At the PW91 level, orthorhombic Ag2CoSn (#25) shows a N(E) within ~0.2 eV of E_F of 0.779 states/eV per atom, a near-E_F spin polarization of -60.73 % and a maximum local spin moment of 1.589 μB.
At the rVV10 level, Pb2OS (P-4m2) (remark: without LO-TO splitting) shows a highest optical phonon frequency at Γ of 230 cm-1.
At the DFT-r2SCAN level, RhAl3 (R-3m) shows a density of 5.079 g/cm3, a mean nearest-neighbour (NN) spacing of 2.603 Å, a lattice parameter a of 2.883 Å, a length of lattice vector c of 25.05 Å and an avg. NN distance at the Rh site (6 neighbors) of 2.535 Å.
According to WC, rutile SnO2 (P42/mnm) has a calculated E_g^dir of 0.537 eV. As measured, it has a band gap of 3.5 eV (rutile).
According to SevenNet-0 (machine-learned potential), monoclinic Cd3Hg3S4Se2 (#8) (+1.6% strain along [100], no Poisson relaxation) has a strain energy of 1.473 meV atom⁻¹ and a uniaxial stress (tension positive) of 1.053 GPa.
At the rev-vdW-DF2 level, tetragonal W4PBr (#99) (lattice fixed to that of W4PI) shows a N(E) within ~0.2 eV of E_F of 0.673 states/eV per atom.
According to SevenNet-l3i5 (machine-learned potential), CaPbTi2O6 (Pmm2) (remark: doubtful: it relaxed to a cell whose proportions differ from the given one's by over 8%) has a lowest Γ-point phonon frequency excluding acoustic modes (imaginary reported as negative) of 69.69 cm-1.
At the DFT-r2SCAN level, tetragonal zirconium silicon sulfide (#129) ((001) plane strained biaxially by +1%) (remark: without LO-TO splitting) shows a highest optical phonon frequency at Γ of 341 cm-1. In experiments on unstrained ZrSiS (tetragonal PbFCl-type, P4/nmm), the highest zone-centre phonon is 347 cm⁻¹ (single crystal, 300 K, Raman spectroscopy).
At the DFT-PBE level, tetragonal Pt6GaSb (#123) shows a cell volume per atom of 16.2 Å³ per atom.
According to HSE06@PBE, a freestanding sheet of tin monosulfide (lattice fixed to that of PbS) has a calculated E_g^dir of 1.821 eV.
At the DFT-PBEsol level, cubic PtNiSi (#216) shows a lattice parameter a of 5.546 Å, a density of 10.98 g/cm3, a mean nearest-neighbour (NN) spacing of 2.401 Å, a shortest Si–neighbor distance in the first coordination shell of 2.401 Å and a distance from silicon to the furthest atom in its first coordination sphere of 2.401 Å.
At the DFT (LDA) level, rhombohedral LAO (+3% (0001) biaxial strain, out-of-plane dimension fixed) (remark: without LO-TO splitting) shows a highest optical phonon frequency at Γ of 703 cm-1.
According to DFT-PBE, hexagonal Zr10Al3Sb3 (#189) has a cell volume per atom of 21.8 Å³ per atom.
At the CHGNet 0.3.0 (machine-learned potential) level, tetragonal Pb2HfRuO6 (#87) ((110) plane strained biaxially by -1.2%) shows a cell volume per atom of 13.3 Å³ per atom.
At the vdW-DF-cx level, InAlO3 (R-3c) shows a cell volume per atom of 10.1 Å³ per atom.
At the MACE-MPA-0 (machine-learned potential) level, orthorhombic ZrVSiGe (#25) ((001) plane strained biaxially by +2.4%) (remark: doubtful: it relaxed to a cell whose proportions differ from the given one's by over 8%) shows a cell volume per atom of 17.1 Å³ per atom.
At the WC level, monoclinic SnC3O8 (#5) shows an average electron effective mass of 0.70 mₑ.
At the DFT-r2SCAN level, B2 YRh (Pm-3m) (-1.5% uniaxial strain along [001]) shows a N(E) within ~0.2 eV of E_F of 0.471 states/eV per atom.
According to SevenNet-l3i5 (machine-learned potential), hexagonal In2GaAlS6 (#187) has a cell volume per atom of 21.5 Å³ per atom.
According to PET-OMat-S (machine-learned potential), orthorhombic Nb2VN3 (#71) has a cell volume per atom of 10.4 Å³ per atom.
According to DFT (LDA), hexagonal LaPd5 (#191) has a N(E) within ~0.2 eV of E_F of 0.842 states/eV per atom.
At the rev-vdW-DF2 level, Mn2P2S3Se3 (Cm) (-0.5% biaxial strain in the (001) plane) shows a cell volume per atom of 21.4 Å³ per atom.
At the DFT-PBEsol level, Co3IrSi4 (R3) shows a G_H of 106.6 GPa, an isotropic Young's modulus in the Voigt–Reuss–Hill (VRH) scheme of 279.6 GPa, a second-order elastic constant C11 of 381.9 GPa, a second-order elastic constant C12 of 174.4 GPa, a second-order elastic constant C13 of 172.3 GPa and a second-order elastic constant C33 of 424.7 GPa.
According to DFT-PBEsol, a sheet of TaSnS3Se (-1% biaxial strain in its plane) has a WF of 5.32 eV.
According to DFT (LDA), tetragonal Sc2S2Se (#119) (remark: doubtful: the cell is unstable against strain in DFT) has a second-order elastic constant C11 of 108.1 GPa, a second-order elastic constant C12 of 44.46 GPa, a second-order elastic constant C13 of 54.16 GPa, a second-order elastic constant C33 of 168.6 GPa and a second-order elastic constant C44 of -78.85 GPa.
According to PBE+rVV10L, B2 CoFe (#221) (remark: doubtful: it includes the strain energy of another functional's geometry) has a formation energy per atom of -0.05 eV atom⁻¹.
According to DFT-PBE, Zn2SO4 (P2/c) (+1.5% biaxial strain in the (001) plane) has a harmonic mean of the directional hole effective masses of 0.681 mₑ.
According to DFT-PBEsol, tetragonal NbTiN2 (#123) has a N(E) within ~0.2 eV of E_F of 0.454 states/eV per atom, an average Fermi velocity of 7.997 10⁵ m/s, a G_H of 174.0 GPa, an isotropic Young's modulus in the Voigt–Reuss–Hill (VRH) scheme of 441.4 GPa, a second-order elastic constant C11 of 531.3 GPa and a second-order elastic constant C12 of 275.9 GPa.
According to AM05, L12 FePt3 (Pm-3m) (remark: not the ground state) has a N(E) within ~0.2 eV of E_F of 1.099 states/eV per atom, an average Fermi velocity of 3.180 10⁵ m/s, a near-E_F spin polarization of -38.02 % and a maximum local spin moment of 3.255 μB. In the lab, FePt3 (Pm-3m) shows an ordered moment of 3.3 μB (Cu3Au type, for Fe, atomically ordered, neutron diffraction).
At the DFT-PBEsol level, NaScZn4As4 (P2/m) shows an avg. NN distance at the As site (7 neighbors) of 2.662 Å.
According to SevenNet-l3i5 (machine-learned potential), rhombohedral TaVSe2 (#166) (remark: doubtful: it relaxed to a cell whose proportions differ from the given one's by over 8%) has a second-order elastic constant C44 of 48.64 GPa, a Poisson's ratio (Hill) of 0.275, a speed of sound (longitudinal, polycrystalline) of 4.017 km s⁻¹, an isotropic aggregate V_S of 2.239 km s⁻¹ and a θ_D from the mean sound velocity of 290.5 K.
According to DFT (LDA), WZ gallium arsenide has a lowest Γ-point phonon frequency excluding acoustic modes (imaginary reported as negative) of 57.06 cm-1.